With r2SCAN+D3(BJ), we obtain for As$_{4}$SO$_{7}$ in No. 2 (at 4.5 GPa) a conduction-band effective mass of 1.04 mₑ. With r²SCAN, we obtain for indium scandium zinc oxide (InScZnO$_{4}$) in No. 160 (biaxially strained by +2% in the (0001) plane) a theoretical direct gap E$_{g}$,dir of 2.244 eV. Calculations on Ga$_{5}$In$_{2}$N$_{6}$Sb in No. 160 with r²SCAN yield a ρ$_{calc}$ of 6.214 g/cm^3, a mean NN distance of 2.031 Å, an a of 3.278 Å, a cell length c of 67.52 Å and an average distance from the N site to its 4 nearest neighbors of 2.016 Å. With SCAN0, we obtain for C5H8BrIN2OTe in P-1 a theoretical direct gap E$_{g}$,dir of 3.665 eV. With SevenNet-l3i5 (machine-learned potential), we obtain for magnesium copper oxide (MgCu$_{7}$O$_{8}$) in No. 8 (remark: doubtful: it relaxed to a cell whose proportions differ from the given one's by over 8%) a lowest zone-centre optic mode frequency (negative when imaginary) of 21.99 cm-1. Calculations on chromium aluminum sulfide (CrAl$_{2}$S$_{4}$) in No. 2 with SevenNet-0 (machine-learned potential) (remark: doubtful) yield a ΔE$_{f}$ of -0.85 eV/atom. With HSE06, we obtain for Mn$_{2}$PbSTe$_{2}$ in No. 44 (remark: not the ground state) a theoretical bandgap energy of 1.28 eV. With rev-vdW-DF2, we obtain for palladium tin sulfide (Pd$_{2}$SnS$_{6}$) in No. 12 a density of electronic states g(E) within roughly 0.2 eV on either side of the Fermi level of 0.099 states/eV per atom. With LDA, we obtain for CuPbF6 in P-3 (remark: doubtful: it includes the strain energy of another functional's geometry) a ΔE relative to the R$\bar{3}$ configuration of 18.87 meV per atom. With GLLB-SC, we obtain for GaAlP2 in P3m1 (-2% biaxial strain in the (0001) plane) a conduction-band effective mass of 0.29 mₑ. With BLYP, we obtain for VMoPt8 in P4/m a density of electronic states g(E) within roughly 0.2 eV on either side of the Fermi level of 1.096 states/eV per atom. With HSE06, we obtain for potassium tantalum niobium oxide (K$_{2}$TaNbO$_{6}$) in No. 8 (under uniaxial strain of +1% in the [001] direction) a conduction-band effective mass of 0.60 mₑ. With PBE, we obtain for samarium iron silicide (Sm$_{2}$Fe$_{6}$Si$_{3}$) in No. 38 a ΔE$_{f}$ of -0.34 eV/atom. With WC, we obtain for intermetallic YNi$_{4}$Cd in No. 216 (biaxially strained by +1% in the (001) plane) a theoretical bandgap energy of 0.00 eV. Calculations on molybdenum iridium nitride (Mo$_{3}$IrN) in No. 221 with LDA (VWN) yield a density of electronic states g(E) within roughly 0.2 eV on either side of the Fermi level of 0.885 states/eV per atom. With r²SCAN, we obtain for PbSrH$_{2}$O$_{2}$ClBr in No. 156 (under uniaxial strain of +0.8% in the [11$\bar{2}$0] direction) a conduction-band effective mass of 0.51 mₑ. Calculations on vacancy-ordered double perovskite Rb$_{2}$SeBr$_{6}$ in No. 225 (under uniaxial strain of -1.2% in the [111] direction) with LAK yield a theoretical bandgap energy of 2.18 eV. With PBEsol, we obtain for Ni$_{8}$As$_{2}$P in No. 12 (biaxially strained by -1.6% in the (001) plane) a density of electronic states g(E) within roughly 0.4 eV on either side of the Fermi level of 0.560 states/eV per atom, a strain energy E$_{s}$ of 4.568 meV per atom and an avg. in-plane stress (+ = tension) of -4.197 GPa. Calculations on chromium orthophosphate in No. 63 (at 15 GPa) with HSE06 yield a magnetic moment of 0.50 μ_B/atom. Calculations on I-copper tungsten sulfide with r2SCAN+rVV10 yield a ΔE$_{f}$ of -0.58 eV/atom. With WC, we obtain for rhombohedral calcium hafnium bismuth oxide Ca2HfBiO6 in R3 (remark: doubtful: it includes the strain energy of another functional's geometry) a ΔE$_{f}$ of -2.78 eV/atom. Calculations on Sb$_{2}$O$_{2}$Te in No. 139 with HSE12 (remark: doubtful) yield a theoretical direct gap E$_{g}$,dir of 1.885 eV. With MACE-MPA-0 (machine-learned potential), we obtain for SnGe$_{3}$O$_{8}$ in No. 12 a volume per atom of 10.4 Å^3/atom. Calculations on yttrium copper selenide (Y$_{3}$CuSe$_{6}$) in No. 2 (under uniaxial strain of +2% in the [001] direction) with PET-MAD-S 1.6 (machine-learned potential) yield a volume per atom of 25.6 Å^3/atom. With PET-OMat-S (machine-learned potential), we obtain for barium lead telluride (Ba$_{2}$PbTe$_{3}$) in No. 164 a ΔE$_{f}$ of -1.32 eV/atom. Experiment gives Zr3O (P6322) a = 5.617, c = 5.185 Å (powder, doped, neutron diffraction). Calculations on zirconium oxide (Zr$_{3}$O) in No. 182 (at 10 GPa) with r²SCAN yield an a of 5.533 Å, a cell length c of 5.091 Å, a ρ$_{calc}$ of 7.127 g/cm^3, a mean NN distance of 2.232 Å, a distance from zirconium to the closest atom in its first coordination shell of 2.232 Å and a distance from zirconium to the furthest atom in its first coordination sphere of 2.232 Å. In experiments on unstrained AlAs (F-43m), the volume is 22.67 Å³/atom (diffraction). Calculations on NiAs-type AlAs in P63/mmc (+2% biaxial strain in the (0001) plane) with HSE06 yield a volume per atom of 18.5 Å^3/atom. Calculations on LiNaB$_{2}$C$_{2}$ in No. 187 (under uniaxial strain of +2% in the [0001] direction) with HSE06@PBE yield a theoretical direct gap E$_{g}$,dir of 1.828 eV. Calculations on hafnium tungsten sulfide (HfWS$_{4}$) in No. 12 with HSE06+D3(BJ) yield a theoretical bandgap energy of 0.00 eV. Calculations on CoPd4 in I4/mmm (spins up-up-down) with PBEsol yield a mean NN distance of 2.625 Å. With r2SCAN+D4+SOC, we obtain for LaMgSrBaTe$_{4}$ in No. 10 a density of electronic states g(E) within roughly 0.2 eV on either side of the Fermi level of 0.364 states/eV per atom. Calculations on MoMnFeZn in F-43m with PBEsol yield a theoretical bandgap energy of 0.00 eV.